Rb2LiAsO4 (Cmc21): calculated and measured properties

Volume: calculated: the RPA on the volume (on r2SCAN's orbitals) 16.47 Å³/atom; r²SCAN 16.73 Å³/atom; GGA-PBE 17.66 Å³/atom | measured: 16.88 Å³/atom (diffraction)